As measured, CdSe (P63mc) has a volume of 28.05 Å³/atom (diffraction). Within r2SCAN, CdSe (Fm3̄m, #225) is found to have a volume per atom of 23.0 Å3/atom. Within HSE06, Na₂BeI₄ (Fd3̄m, #227) is found to have a computed band gap of 3.99 eV. Within r²SCAN, from the Fermi surface, CsTi4Cu2Bi2 (P4/mmm) is found to have a mean plasma energy ħω_p of 2.44 eV. Within r2SCAN, V₂ReSi₆ (C222, #21) is found to have a heat of formation of -0.42 eV/atom. Experiment gives PbI2 (P-3m1) a band gap of 2.55 eV. Within HSE06, PbI₂ (P4₂/nmc, #137) is found to have a computed band gap of 2.31 eV. BaThAsTe (R3m, #160) was studied in r²SCAN+rVV10, where its ρ equals 7.07 g/cm³, its E_compound − E_competing phases equals 225 meV/atom, its E_coh per atom equals 5.17 eV/atom and its DOS at EF equals 0.57 per eV per atom. ZnIn2Se4 (Fd-3m) was studied in r²SCAN+rVV10, where its heat of formation equals -0.71 eV/atom. ThTc₂Si₂ (I4/mmm, #139) was studied in phonons alone in r²SCAN, at 300 K, where its electronic mean free path ℓ at T = 300 K calculated with r²SCAN equals 3.4 nm. Within r2SCAN, NaPd₃H₂ (P4/mmm, #123) is found to have a volume per atom of 11.6 Å3/atom. Within r2SCAN, LaAu₃TlIn₃ (Pmm2, #25) is found to have a net magnetization of 0.00 μB per atom. Within PBEsol, Cs3SrCl5 (Cm) is found to have a heat of formation of -2.15 eV/atom. CrSBr (P4₂/mmc, #131) was studied in r2SCAN, where its effective mass of electrons equals 0.27 mₑ. Within r²SCAN+rVV10, RaCuSeF (P4/nmm) is found to have a heat of formation of -2.19 eV/atom. Within HSE06, of the electrons alone, at long wavelengths, perovskite-type RbNbO₃ (Amm2, #38) is found to have a birefringence Δn of 0.207 and a refractive index of 2.040. Within r2SCAN, WOsB₄ (P6̄m2, #187) is found to have a net magnetization of 0.00 μB per atom. Within r2SCAN, Yb₇LuPd₈ (Pm3̄m, #221) (remark: the magnetic order is undecided) is found to have a net magnetization of 0.01 μB per atom. Measurements on Rb3AsO4 (phase not stated) find a formation enthalpy of -2.1623 eV/atom (single crystal, 298.15 K). Rb₃AsO₄ (Pnma, #62) was studied in r²SCAN+rVV10, where its heat of formation equals -1.91 eV/atom. Within r2SCAN, BeWO₄ (F4̄3m, #216) is found to have a computed band gap of 5.22 eV. Y₂Rh₃Si (R3̄m, #166) was studied in linear response in PBEsol, where its λe-ph equals 0.44. NaNbWO₆ (R3, #146) (start: r²SCAN) was studied in GW (G₀W₀@r²SCAN), where its computed band gap equals 3.98 eV. Within strained cells' stresses (r²SCAN), ZnBe₄Se₅ (R3m, #160) (temperature: 300, bands: hse06, carriers: holes, doping: 19) is found to have a P-wave modulus M as provided to AMSET of 140 GPa. Na₂Ta₃O₆ (P6₃22, #182) was studied in r²SCAN+rVV10, where its net magnetization equals 0.00 μB per atom. Within r2SCAN, TiNbMoB₂ (Pmc2₁, #26) is found to have a volume per atom of 11.8 Å3/atom. Within r2SCAN, Hf₃HgN (Pm3̄m, #221) is found to have a max. atomic moment of 0.03 μB, a spontaneous magnetization of 0.04 T and a magnitude of the spin polarization at the Fermi level of 3 %. Measurements on CsI3 (orthorhombic, Pnma) find a formation enthalpy of -361 kJ/mol. Within PBE, CsI₃ (R3̄m, #166) is found to have a heat of formation of -0.81 eV/atom. Within r²SCAN, of the electrons alone, VReO6 (C2) is found to have a refractive index of 2.391 and a birefringence Δn of 0.600. Within r²SCAN with spin-orbit coupling, HgIn₂Se₄ (I4̄, #82) is found to have a r2SCAN spin splitting at the conduction band minimum of 0.000 meV, a valence-band-edge spin splitting calculated with r²SCAN of 0.000 meV, a split-off energy Δ0 at the VBM in r²SCAN of 0.354 eV, an αR (CBM, r2SCAN) of 0.04 eV Å and a Rashba parameter at the VBM (r2SCAN) of 0.04 eV Å. Within r²SCAN+rVV10 with independent particles and HSE06's gap, Cu2ZrBr6 (P-3) is found to have an ion-clamped dielectric constant within the independent-particle approximation (IPA) of 4.89, a spread of the absorption onset energy E_onset between polarisations of 0.04 eV, a theoretical maximum solar cell efficiency for a film 500 nm thick of 7.0 % and an abs. coeff. (589 nm) of 0.00 per μm. TeS7 (Cm) was studied in r2SCAN, where its maximum eigenvalue of the hole effective-mass tensor equals 18.35 mₑ, its smallest direct gap between the top two valence bands near the band edge equals 0.54 eV and its minimum energy separation to the next conduction band for states near the CBM equals 0.71 eV. Experimentally, Ag2Se (P212121) has a volume of 19.86 Å³/atom (290 K, diffraction). Within r2SCAN, Ag2Se (Pbcm) is found to have a volume per atom of 22.7 Å3/atom. Cs2GeO3 (Cmcm) was studied in r2SCAN (remark: without LO-TO splitting), where its highest Γ-point phonon frequency equals 834 1/cm. LiZr₂TcIn₂ (P4/mmm, #123) was studied in PBEsol, where its volume per atom equals 19.0 Å3/atom.